DFT results

Task: estimate the OFR2 result for CaPt3P (P4mm).
Answer: ΔHf -0.88 eV atom⁻¹

Q: What does r²SCAN give for orthorhombic AlSe4W (Cmmm)?
A: The ΔHf is -0.38 eV atom⁻¹.

Task: estimate the r²SCAN result for hexagonal CoSe (P63/mmc).
Answer: volume per atom 14.4 Å³ per atom
In experiments on it, the volume is 15.12 Å³/atom (diffraction).

Q: What does GGA-PBEsol give for monoclinic HfNb5 (C2/m) (on the lattice of TiNb5)?
A: The lowest zone-center optical phonon frequency (negative if imaginary) is 98.45 cm^-1.

Q: What does PBEsol+D3 give for orthorhombic AuLaSSrTe2 (Cmcm)?
A: The mh* (harmonic average over directions) is 0.289 mₑ.

Q: What does MGGAC give for tetragonal CdGeK2Se4 (I-42m)?
A: The calculated band gap is 2.72 eV.

Task: estimate the HSE result for orthorhombic Mg5Y (Cmmm) (+3.6% shear strain between [001] and [100]) (remark: without LO-TO splitting).
Answer: highest Γ-point phonon frequency 238 cm^-1

Task: estimate the r²SCAN result for In5PSb4 (R3m).
Answer: ΔHf -0.23 eV atom⁻¹

Q: What does r²SCAN give for rocksalt IRb?
A: The length of lattice vector a is 7.404 Å, the density ρ is 3.476 g/cc, the ⟨dNN⟩ is 3.702 Å and the average distance from I to its 6 nearest neighbors is 3.702 Å.
Experimentally, it has a = 7.34 Å and a density of 3.55 g/cm³ (cubic, 298 K).

Q: What does GGA-PBEsol give for rhombohedral ordered Mg0.4Cd0.6S0.6Te0.4 (R3m)?
A: The volume per atom is 27.6 Å³ per atom.

Q: What does HSE give for trigonal GeS2 (P3121) (+1.5% biaxial strain in the (0001) plane, other dimensions held)?
A: The calculated min. direct gap is 3.034 eV, the strain energy Es is 2.023 meV per atom and the mean in-plane stress (negative in compression) is 0.883 GPa.

Task: estimate the r²SCAN result for orthorhombic MoNi2Pt (Pmm2) (remark: doubtful).
Answer: electron-phonon coupling constant λ 0.667 and electron MFP at 300 K 2.838 nm